Task: estimate the GGA-PBE result for CsMnSb2 (I4/mmm).
Answer: E_form -0.16 eV atom⁻¹

Task: estimate the GGA-PBE result for Cs3BP2 (Immm).
Answer: E_form -0.41 eV atom⁻¹

Q: What does r2SCAN+U give for Ni3Mn5O12 (R3)?
A: The E_form is -1.73 eV atom⁻¹.

Q: What does GGA-PBEsol give for ScCoH6 (R-3m)?
A: The E_form is -0.25 eV atom⁻¹.

Q: What does r2SCAN meta-GGA give for VMnNi2Sb2 (R3m)?
A: The E_form is -0.32 eV atom⁻¹.

Q: What does r2SCAN meta-GGA give for CsScSnO4 (C2/m)?
A: The E_form is -2.51 eV atom⁻¹.

Q: What does r2SCAN meta-GGA give for Cs3AuCl2 (P4/mmm)?
A: The E_form is -1.61 eV atom⁻¹.

Q: What does vdW-DF3-opt2 give for YOCl (R-3m)?
A: The E_form is -3.36 eV atom⁻¹.
Experiment gives YOCl (P4/nmm) a formation enthalpy of -1020 kJ/mol (powder, 298 K, oxide melt drop solution calorimetry).

Task: estimate the rev-vdW-DF2 result for silicon disulfide (SiS2) (P41212).
Answer: E_form -0.60 eV atom⁻¹
Experiment gives SiS2 (Ibam) a formation enthalpy of -250 kJ/mol (298 K, thermochemical tables).

Task: estimate the r2SCAN+U result for TlCrCl3 (I4/mcm).
Answer: E_form -1.29 eV atom⁻¹

Task: estimate the HSE06 hybrid DFT result for cesium difluorophosphate (CsPO2F2) (Imma).
Answer: E_form -2.62 eV atom⁻¹

Q: What does r2SCAN meta-GGA give for Sr2TeCl2 (P-3m1)?
A: The E_form is -2.52 eV atom⁻¹.

Q: What does r2SCAN meta-GGA give for scheelite-type strontium chromate?
A: The E_form is -2.54 eV atom⁻¹.
In the lab, SrCrO4 (monoclinic, P21/c) shows a formation enthalpy of -1435 kJ/mol.

Task: estimate the r2SCAN+rVV10 result for NaBa4As3O (I4/mcm).
Answer: E_form -1.59 eV atom⁻¹

Task: estimate the r2SCAN meta-GGA result for ScNiSi (Pnma).
Answer: E_form -0.91 eV atom⁻¹

Q: What does r2SCAN meta-GGA give for InMo4S8 (F-43m)?
A: The E_form is -0.89 eV atom⁻¹.